r2SCAN+rVV10 gives Hg2TeAt2 (P3, #143) an energy of formation of -0.12 eV per atom.
r2SCAN gives NaTa3O8 (Ibam, #72) a volume of 11.0 Å³ per atom. Experimentally, it has a volume of 11.05 Å³/atom (diffraction).
r2SCAN predicts that Li2IrF6 (P-31m, #162) has an energy of formation of -2.39 eV per atom.
r2SCAN+U gives Cs3Fe2W9O30 (P1, #1) a density of 6.70 g/cm³ and an energy above competing phases of 43 meV/atom.
AFQMC on cohesion (with the RPA's size correction) gives BaAl2O4 (P6_322, #182) a cohesive energy by AFQMC of 6.22 eV per atom and a share of the cohesive energy that comes from correlation of 29 %.
r2SCAN0 predicts that Fr2KLaCl6 (R-3, #148) has a net moment of 0.00 μB per atom.
HSE06 gives SrSn3Te4 (P4/mmm, #123) a calculated band gap of 0.53 eV.
r2SCAN predicts that La2RhTl8 (P4/mmm) has a volume of 27.0 Å³ per atom.
r2SCAN predicts that ThFeNi2Pt2 (Cmmm) has a volume of 16.0 Å³ per atom.
HSE06 predicts that FeZrO3F2 (C2/c, #15) has a band gap by HSE06 of 2.18 eV.
HSE06 gives monoclinic K2TeBr6 (P2_1/c, #14) a calculated band gap of 2.76 eV. As measured, it has an optical gap of 2.17 eV (optical).
r2SCAN gives MgZnTi2O6 (R-3) (remark: the crystal is unstable) an energy given off on taking up solid Si of 2.54 eV per Si atom.